When ZrC (Fm-3m) is measured, the shear modulus is 170 GPa (cubic, polycrystal, 293 K) and the Young's modulus is 400 GPa (ceramic, typical value). Within r²SCAN+rVV10, rock salt ZrC is found to have a rigidity modulus of 174 GPa and a Young modulus of 419 GPa. Experiment gives Sr2YTaO6 (P21/c) an optical gap of 4.7 eV (at room temperature, from the onset of optical absorption) and a band gap of 4.7 eV (powder, diffuse reflectance). double perovskite Sr₂YTaO₆ was studied in HSE06, where its theoretical Eg^dir equals 5.55 eV, its theoretical SOC-corrected band gap equals 5.48 eV, its density equals 6.40 g cm⁻³ and its ΔE vs. competing phases equals -36 meV/atom. Ca₂(Se₂O₅)(SeO₃) (space group P1̄) was studied in r²SCAN, where its average volume per atom equals 15.1 Å³ per atom. The (110) surface plane of tetragonal ZnF₂ was studied in r²SCAN, where its E_surf equals 0.59 J/m2. Within r²SCAN, the (11̄1) surface plane of RhGe₁₅Te₈Se₈ (space group P1) (remark: may be polar) is found to have an E_surf of 0.21 J/m2. Within r²SCAN, the (111) surface plane of lutetium bismuth aluminum oxide (Lu₇Bi₈AlO₃₂) (space group C2) is found to have an E_surf of 1.01 J/m2. ErAsSe (space group P4/nmm) was studied in r²SCAN+rVV10, where its density equals 8.35 g cm⁻³, its ΔE vs. competing phases equals 17 meV/atom and its density of states at the Fermi level equals 0.13 per eV per atom. Within r²SCAN+rVV10, the (100) surface plane of cubic perovskite BaZrO₃ (remark: from the mean of two faces 1.6 eV apart) is found to have an EA (semi-local DFT) of 1.12 eV and a semilocal IP of 4.86 eV. SrGaGe2 (space group Cmcm) was studied in r²SCAN, where its ΔEf equals -0.39 eV atom⁻¹. hafnium niobium silicide (Hf₂NbSi₂) (space group P4/mbm) was studied in r²SCAN, where its total magnetic moment per atom equals 0.00 μB per atom. A native O interstitial in nickel manganese oxide (Ni₁₈MnO₂₀) (space group I4/mmm) was studied in r²SCAN+U, where its O–host binding energy for a single guest atom equals -1.88 eV, its partial atomic volume of a single added O atom equals 10.3 Å3, its total magnetic moment of the cell with one extra O atom relative to the pristine cell equals 0.00 Bohr magnetons and its absolute value of the volume change upon addition of a single oxygen atom equals 10.34 Å3. Within optB86b-vdW, tin oxide (Sn₂O₃) (space group R3̄) is found to have a total magnetic moment per atom of 0.00 μB per atom. The (101̄0) surface plane of intermetallic GdCuAl (space group P6̄2m) was studied in r²SCAN, where its E_surf equals 1.42 J/m2. Within r²SCAN, Sc2Pd3Ga (space group P-3m1) is found to have a total magnetic moment per atom of 0.00 μB per atom. Within r²SCAN, Au (space group Fm-3m) is found to have an average formation energy E_f for a vacancy set of 0.46 eV. intermetallic PtGaSn (space group F4̄3m) was studied in r²SCAN+rVV10, where its total magnetic moment per atom equals 0.00 μB per atom. Within r²SCAN+rVV10, EuI3 (space group Cmcm) is found to have a B0 of 19 GPa. Within r²SCAN+rVV10, Pb4Sb3 (space group R-3m) is found to have an average volume per atom of 32.3 Å³ per atom. Within r²SCAN, HfCoAl2 (space group Cmcm) is found to have an electrical resistivity at 300 K of 26.9 micro-ohm cm. Within r²SCAN, Y2Rh9B6 (space group P6/mmm) is found to have a density of 8.48 g cm⁻³, a ΔE vs. competing phases of -32 meV/atom, a cohesive energy per atom of 6.25 eV atom⁻¹ and a density of states at the Fermi level of 0.18 per eV per atom. Within r²SCAN, nickel iridium silicide (Ni₃IrSi₄) (space group Pm) is found to have a density of 7.93 g cm⁻³, a ΔE vs. competing phases of 11 meV/atom, a cohesive energy per atom of 5.52 eV atom⁻¹ and a density of states at the Fermi level of 0.24 per eV per atom. Within the study of adsorption in HSE06 (starting from r²SCAN's structures), the (001) surface plane of orthorhombic CaZrO₃ (space group Pnma) is found to have a H adsorption energy (HSE06) of 1.03 eV. intermetallic Ti₂VIn (space group Cmcm) was studied in r²SCAN, where its average volume per atom equals 17.6 Å³ per atom. Ga₂SiO₄ (space group P6₃) (non-spin-polarized) was studied in r²SCAN, where its ΔEf equals -2.10 eV atom⁻¹. Within r²SCAN, Al₇V₂₄SbO₇₂ (space group P1̄) is found to have a density of 2.90 g cm⁻³, a ΔE vs. competing phases of 15 meV/atom and a cohesive energy per atom of 5.91 eV atom⁻¹. Within the study of doping limits (r²SCAN, against HSE06's band edges), stannite Cu2CdSiTe4 (space group I-42m) is found to have an n-type pinning energy below the CBM of 0.71 eV, a p-type Fermi-level pinning energy above the valence-band maximum of -0.05 eV and a larger of the n-type and p-type doping limits of 0.71 eV. Within G0W0@r²SCAN (with r²SCAN's spin-orbit coupling added), zirconium tin oxide (ZrSnO₄) (space group Cmmm) is found to have a theoretical G0W0+SOC direct band gap of 4.41 eV and a theoretical offset of the smallest direct gap above the band gap in G0W0 with SOC of 0.00 eV. thallium strontium oxide (Tl₂Sr₃O₆) (space group Pbam) was studied in r²SCAN, where its density equals 7.24 g cm⁻³, its ΔE vs. competing phases equals 5 meV/atom and its cohesive energy per atom equals 4.45 eV atom⁻¹. Mg2HgZnS4 (space group I-42m) was studied in r²SCAN+rVV10, where its B0 equals 65 GPa. Within HSE06, thallium calcium bromide (TlCaBr₃) (space group Cmcm) is found to have a theoretical Eg^dir of 4.75 eV. Within r²SCAN+rVV10, tantalum nickel sulfide (Ta₂Ni₃S₈) (space group Pbam) is found to have a ΔEf of -0.88 eV atom⁻¹. Hg-site Li in ordered Mg₀.₇₅Hg₀.₂₅S (space group P4̄3m) was studied in the study of a defect (r²SCAN, against HSE06's band edges, with one trapped carrier's self-interaction removed), where its defect formation energy (DFE) with EF at the center of the band gap, under defect-favoring growth conditions equals 0.48 eV.